Computed values

## LiZnBO3 (space group Cc)
r2SCANh results
electronic permittivity: 2.87
lowest optical vibration at Γ: 107 cm⁻¹
highest vibration at Γ, with the longitudinal shift: 1446 cm⁻¹

## spinel ZnGa2O4 (space group Fd-3m)
r2SCAN0 results
electronic permittivity: 3.47
lowest optical vibration at Γ: 140 cm⁻¹
highest vibration at Γ, with the longitudinal shift: 746 cm⁻¹
experiment: electronic permittivity 3.78 (single crystal, infrared ellipsometry)

## Ba2 O3 Zn1 (space group No. 15)
r2SCANh results
electronic permittivity: 3.83
lowest optical vibration at Γ: 55 cm⁻¹
highest vibration at Γ, with the longitudinal shift: 627 cm⁻¹

## Ba2 O7 Ta2 (space group No. 63)
r2SCANh results
electronic permittivity: 4.13
lowest optical vibration at Γ: 21 cm⁻¹
highest vibration at Γ, with the longitudinal shift: 884 cm⁻¹

## Ga1 Lu1 O4 Zn1 (space group No. 160)
r2SCAN0 results
electronic permittivity: 3.51
lowest optical vibration at Γ: 89 cm⁻¹
highest vibration at Γ, with the longitudinal shift: 723 cm⁻¹

## Ca1 O4 Sc2 (space group No. 62)
DFT-r2SCAN results
electronic permittivity: 4.21
lowest optical vibration: 106 cm⁻¹
highest vibration at Γ, with the longitudinal shift: 716 cm⁻¹
polar coupling factor 1/ε∞ − 1/ε0: 0.1876

## Cu1 Ga1 Mg2 S4 (space group No. 31)
B3LYP results
electronic permittivity: 4.69
lowest optical vibration at Γ: 61 cm⁻¹
highest vibration at Γ, with the longitudinal shift: 405 cm⁻¹

## Ag1 Ga1 O8 Se2 (space group No. 12)
DFT-HSE06 results
electronic permittivity: 2.92
lowest optical vibration at Γ: 26 cm⁻¹
highest vibration at Γ, with the longitudinal shift: 996 cm⁻¹

## K1 Nd1 O2 (space group No. 166)
r2SCANh results
electronic permittivity: 3.37
lowest optical vibration at Γ: 96 cm⁻¹
highest vibration at Γ, with the longitudinal shift: 509 cm⁻¹

## Nb2 O6 Sc1 (space group No. 14)
PBEsol+U results
electronic permittivity: 6.87
lowest optical vibration at Γ: 102 cm⁻¹
highest vibration at Γ, with the longitudinal shift: 768 cm⁻¹

## Cr1 Ge1 O5 Y1 (space group No. 55)
HSE06, on the structure from r2SCAN+U results
electronic permittivity: 4.04

## Cu2HgSiSeS3 (space group Cm)
r2SCANh results
electronic permittivity: 7.63
lowest optical vibration at Γ: 40 cm⁻¹
highest vibration at Γ, with the longitudinal shift: 525 cm⁻¹